Calculated properties

PBE+D3(BJ) run on NaAuF4 in I4/mcm, biaxially strained by +2% in the (110) plane finished: computed band gap = 2.05 eV
HSE06 run on ordered Hf0.75Ti0.25S2 in P-3m1 finished: computed band gap = 1.20 eV
PBE run on B2Al2Sb3As in R3m finished: computed band gap = 0.00 eV
GW (G0W0@PBEsol) run on ZnTe in F-43m, -1.2% biaxial strain in the (001) plane finished: computed band gap = 1.93 eV [lab value: unstrained ZnTe (F-43m): band gap = 2.26 eV (298 K)]
HSE06 run on NiAs-type CrTe, uniaxial strain ε = +1% along [11-20] finished: computed band gap = 0.00 eV [lab value: unstrained CrTe (B8_1 (NiAs type), P63/mmc): band gap = 0 eV (metallic, no gap)]
GW (G0W0@PBE) run on TlInSeTe in Ima2 finished: computed band gap = 0.93 eV
LDA run on Sr2MoCrO6 in P4/mmm, biaxially strained by +2% in the (001) plane (remark: not the ground state) finished: computed band gap = 0.00 eV
PBE+D3(BJ) run on Li2Ag3In3 in Cm, biaxially strained by +3% in the (001) plane finished: computed band gap = 0.00 eV
HSE06@PBE run on ordered GaSe0.5S0.5 in P-6m2, uniaxial strain ε = -1.6% along [1-100] finished: computed band gap = 1.85 eV
HSE03 run on ordered ZrS0.5Se1.5, atomically thin sheet, with the lattice vectors of Mo2SSe3 finished: computed band gap = 0.00 eV
PBE0@PBE run on ordered NaTa0.5Nb0.5O3 in R3 finished: computed band gap = 5.25 eV
WC run on Pb2SnS2Se in I4mm, uniaxial strain ε = +1.5% along [100] finished: computed band gap = 0.00 eV
PW91 run on NbCo in Pm-3m finished: computed band gap = 0.00 eV
PBEsol run on CsCdP3O6 in R3 finished: computed band gap = 3.15 eV
PBE run on Pb3Zr2O7 in I4/mmm finished: computed band gap = 2.03 eV
GLLB-SC run on TiO2(B) in C2/m, -1.5% biaxial strain in the (001) plane finished: computed band gap = 5.24 eV [lab value: TiO2 (TiO2 (B), C2/m): band gap = 3.0 eV (n-type)]
PBE+D3 run on ordered CdS0.5Se0.5 in P4/mmm, at 6 GPa finished: computed band gap = 0.00 eV
PBEsol run on Li18Si3Ge5 in P3m1 finished: computed band gap = 0.00 eV
HSE06@PBE run on Si3As3N in P6_3/m finished: computed band gap = 0.83 eV
r2SCAN run on PbGe11 in P3m1 finished: computed band gap = 0.00 eV
HSE06 run on rutile GeO2 in P42/mnm finished: computed band gap = 3.18 eV [lab value: band gap = 4.68 eV (rutile, 10 K, optical absorption)]
GW (G0W0@PBE) run on Cu2O in Pn-3m finished: computed band gap = 0.79 eV [lab value: band gap = 2.2 eV (0 K)]
r2SCAN+rVV10 run on SnCl2 in C2/m, with the lattice vectors of VCl2 finished: computed band gap = 0.74 eV [lab value: unstrained SnCl2 (Pnma): band gap = 3.9 eV]
HSE06+D3(BJ) run on Ga3Al2As4Sb in R3m finished: computed band gap = 0.56 eV
HSE06@PBE run on ordered Cd2PbSe0.5S2.5 in P3m1 finished: computed band gap = 1.51 eV
GW (G0W0@PBE) run on zinc-blende InP in F-43m, -3% biaxial strain in the (001) plane finished: computed band gap = 0.99 eV [lab value: unstrained InP (sphalerite, F-43m): band gap = 1.35 eV (at Γ)]
rSCAN run on Pb2TiSnO6 in P4/mmm finished: computed band gap = 2.16 eV
r2SCAN run on Si3GeN4SeO in P1, biaxially strained by +1.5% in the (100) plane finished: computed band gap = 4.13 eV
HSE06@PBE run on ordered KCl0.6Br0.4 in Immm finished: computed band gap = 5.82 eV
r2SCAN run on Li3Te4VO12 in P1 finished: computed band gap = 2.11 eV
TASK run on ordered Ga0.5Al0.5As0.5Sb0.5 in R3m finished: computed band gap = 1.34 eV
HSE06@PBE run on ordered K0.5Na0.5Pt2Se1.5S1.5 in Cm, biaxially strained by +1.6% in the (001) plane finished: computed band gap = 1.62 eV